{"formula": "IrCo", "sg": "Pm", "case": "-3% biaxial strain in the (010) plane", "xc": "PBE", "atomic volume [Å³ per atom]": 12}
{"formula": "ZrCaO3", "sg": "Cm", "xc": "rigid-ion Morse (force field)", "atomic volume [Å³ per atom]": 13, "observed": "ZrCaO3 (Pm-3m): volume 12.99 Å³/atom (diffraction)"}
{"formula": "Mg2GeSiO6", "sg": "R3", "case": "+0.5% equibiaxial strain in (0001)", "xc": "PBEsol", "atomic volume [Å³ per atom]": 9}
{"formula": "double perovskite MoFeBa2O6", "case": "uniaxially strained by +0.75% along [111]", "xc": "PBEsol", "atomic volume [Å³ per atom]": 13, "observed": "unstrained MoFeBa2O6 (Fm-3m): volume 13.13 Å³/atom (diffraction)"}
{"formula": "FeMn2CSn", "sg": "P4/mmm", "xc": "revTPSS", "atomic volume [Å³ per atom]": 11}
{"formula": "ceria (CeO2)", "sg": "Fm-3m", "case": "+1% equibiaxial strain in (111)", "xc": "PBE+D3", "atomic volume [Å³ per atom]": 14, "observed": "unstrained CeO2 (Fm-3m): volume 13.19 Å³/atom (295 K, diffraction)"}
{"formula": "VMo3S7Se", "sg": "P3m1", "xc": "rev-vdW-DF2", "atomic volume [Å³ per atom]": 18}
{"formula": "ordered MoS0.75Se1.25", "sg": "P3m1", "xc": "MACE-MPA-0+D3(BJ) (machine-learned potential)", "atomic volume [Å³ per atom]": 19}
{"formula": "γ-Ni2SiO4", "case": "FM", "xc": "WC", "atomic volume [Å³ per atom]": 9, "observed": "Ni2SiO4 (Fd-3m): volume 9.30 Å³/atom (293 K, diffraction)"}
{"formula": "Mn6Fe3GeSi2", "sg": "P-3m1", "xc": "PBEsol", "atomic volume [Å³ per atom]": 11}
{"formula": "VO2", "sg": "Pnma", "xc": "MACE-MPA-0 (machine-learned potential)", "remark": "doubtful: it relaxed to a cell whose proportions differ from the given one's by over 8%", "atomic volume [Å³ per atom]": 17, "observed": "VO2 (P21/c): volume 9.79 Å³/atom (diffraction)"}
{"formula": "O2-CoLiO2", "xc": "PBE", "atomic volume [Å³ per atom]": 8, "observed": "CoLiO2 (R-3m): volume 8.06 Å³/atom (diffraction)"}